First-principles data

NaCuSe (P63/mmc) was studied in HSE06, where its cell volume per atom equals 20 A^3/atom. When NaCuSe (P4/nmm) is measured, the volume is 19.11 Å³/atom (diffraction).
PaTaC2 (R-3m) was studied in anisotropic Eliashberg theory in PBEsol, where its T_c (aniso. Eliashberg) equals 0.0 K.
Within r2SCAN, strontium orthogermanate (Sr2GeO4) (Fddd) is found to have a calculated density of 4.62 g/cm^3, a formation energy ΔE_cp relative to the most competing phases of 22 meV/atom and an energy of cohesion of 5.41 eV/atom.
Ba2AsI (R-3m) was studied in r2SCAN+rVV10, where its maximum eigenvalue of the hole effective-mass tensor equals 8.141 m_0, its vertical energy spacing from the valence band edge to the next band below equals 0.08 eV and its limited density-of-states mass m_de for electrons equals 1.08 m_0.
Within r2SCAN+rVV10, Ir2Ga2Ge (Pbcn) is found to have a heat of formation of -0.5 eV/atom.
Within r2SCAN+rVV10, K10Na9Cl19 (C2/m) (remark: without LO-TO splitting) is found to have an ω_max(Γ) of 221 cm⁻¹.
AgZn7 (Fm-3m) was studied in PBEsol, where its constant-volume pressure rise per kelvin at 300 K from DFT-PBEsol equals 7.33 MPa/K and its B(α_V/3)² at 300 K calculated with PBEsol equals 60.7 J/(m³ K²).
BaScO2F (P4/mmm) was studied in r2SCAN, where its cell volume per atom equals 14 A^3/atom.